Simulation summary

* MgHf2N in R-3m, initial space group C2/m: PBEsol electronic density of states near the Fermi level (within about 0.2 eV) 0.642 states/eV per atom, average electron speed at the Fermi level 3.431 10⁵ m/s, energy relative to the R-3m phase 0.00 meV/atom
* B2AsN in R3m: PBEsol atomic volume 9.6 Å³/atom
* α-cristobalite GeO2 in P41212, -1.6% uniaxial strain along [110]: PBEsol+D3(BJ) hole effective mass (harmonic mean over directions) 2.436 mₑ, energy relative to the unstrained structure 0.361 meV/atom, applied uniaxial stress (σ > 0 for tension) -0.331 GPa
* Ge3Si2 in Imma: HSE06 computed VBM–CBM gap 1.04 eV [measured: Si0.4Ge0.6 (alloy, amorphous): optical gap = 1.53 eV (film, hydrogenated (about 10 at.% H), E04 gap (absorption 10^4 cm-1), photothermal deflection spectroscopy)]
* CoPt2Ni9 in P-3m1, (0001)-plane biaxial strain: +1%: r²SCAN atomic volume 11.7 Å³/atom
* Ta4CrFe3 in I4/mmm, ordered, space group I4/mmm, 50% unlike pairs: PBEsol+DMFT largest lasting magnetic moment of any d shell in the paramagnetic regime 0.791 Bohr magnetons, maximum equal-time d-shell moment 1.824 Bohr magnetons, mass enhancement m*/m 1.839
* BaMoWO6 in P-31m: HSE06 max. atomic spin moment ms 1.217 Bohr magnetons
* C16H8F6O6S2 in P-1, at 0.5 GPa: HSE06+D3 maximum first-shell H–neighbour separation r_max 1.081 Å, dilatation ΔV/V -3.797 %
* Ti3Sn in Cmcm, -1.5% biaxial strain in the (001) plane: r²SCAN length of lattice vector a 5.647 Å, unit-cell parameter b 10.33 Å, unit-cell edge length c 4.781 Å, ρ_calc 6.245 g cm⁻³, mean nearest-neighbour distance 2.780 Å, minimum first-shell distance around Ti 2.734 Å [measured: Ti3Sn (Cmcm): a = 5.87, b = 10.37, c = 4.76 Å (93 K, powder X-ray diffraction, on the paper's own axes); unstrained Ti3Sn (P63/mmc): density = 6 g/cm³]
* Rh2Pt3 in R-3m: SCAN (remark: doubtful: it includes the strain energy of another functional's geometry) formation energy per atom -0.02 eV/atom
* HfFeCoIn in F-43m: r²SCAN electronic density of states near the Fermi level (within about 0.2 eV) 0.243 states/eV per atom, average electron speed at the Fermi level 1.976 10⁵ m/s
* AsTe in Fm-3m, -1% uniaxial deformation along [001]: PBEsol+SOC electronic density of states near the Fermi level (within about 0.2 eV) 0.500 states/eV per atom, average electron speed at the Fermi level 15.15 10⁵ m/s, energy relative to the unstrained structure 1.124 meV/atom, applied uniaxial stress (σ > 0 for tension) -1.479 GPa